Calculated properties

Compound  Space group  Case  experiment  Method  Remark  Result
L12 In₃Sc  -  -  volume = 22.18 Å³/atom (diffraction)  PET-MAD-S 1.6 (machine-learned potential)  -  volume 22.6 Å3/atom
γ''-Ni₃Nb  -  -  -  DFT-r2SCAN  -  density of states N(E) averaged over approximately E_F ± 0.2 eV 0.394 states/eV per atom; mean Fermi speed 4.248 10⁵ m/s
14H-SiC  -  -  SiC (3C, F-43m): smallest direct gap = 6.0 eV (298 K)  HSE06@PBE  -  calculated direct band gap 3.979 eV
Bi₆TlIn₅  P4̄m2, no. 115  -  -  PET-MAD-S 1.6 (machine-learned potential)  -  bulk modulus B 33 GPa
In₄NP₃  R3m, no. 160  -3% uniaxial strain parallel to [11̄00]  -  PBEsol+D3(BJ)  -  calculated band gap 0.00 eV
Zr₂HfCo₆Si₆  C2/m, no. 12  (100)-plane biaxial strain: +1%  -  DFT-PBE  -  density of states N(E) averaged over approximately E_F ± 0.4 eV 0.622 states/eV per atom; strain energy 2.789 meV/atom; average in-plane stress (σ_xx + σ_yy)/2 (tensile > 0) 3.141 GPa
Fe₅Pt  P3̄m1, no. 164  -  -  revPBE  -  net spin moment 2.21 μB/atom
Ga₁₃Ni₆Mn₇  R3̄m, no. 166  -  -  DFT-PBE  -  net spin moment 0.73 μB/atom
TaNb₂VO₈  Pm, no. 6  -  -  DFT-PBEsol  -  density of states N(E) averaged over approximately E_F ± 0.4 eV 0.486 states/eV per atom; spin polarisation of the electronic states near the Fermi level 34.68 %; maximum local spin moment 1.772 μ_B
MnCrP  P4/nmm, no. 129  -  -  DFT-PBE  -  formation energy per atom -0.41 eV atom⁻¹
MnSiN₂  Pna2₁, no. 33  (010) in-plane biaxial strain of +1%, no out-of-plane cell relaxation  -  LAK  -  net spin moment 0.00 μB/atom
SnAlMg₆  P6̄m2, no. 187  (112̄0)-plane biaxial strain: +1.5%  -  SevenNet-l3i5 (machine-learned potential)  -  volume 22.1 Å3/atom
ordered Cd₀.₂₅Zn₀.₇₅O  Amm2, no. 38  -  -  MACE-MPA-0 (machine-learned potential)  -  formation energy per atom -1.42 eV atom⁻¹
Ge₂PbC₃  -  sheet  -  DFT-PBE  doubtful  electron work function 3.87 eV
SnPbSeTe  Pmn21  -  -  DFT (LDA)  doubtful: it includes the strain energy of another functional's geometry  formation energy per atom -0.32 eV atom⁻¹
L10 NiCo  -  at a pressure of 15 GPa  -  DFT-PBEsol  -  lowest zone-center optical phonon frequency (negative if imaginary) 227.2 cm⁻¹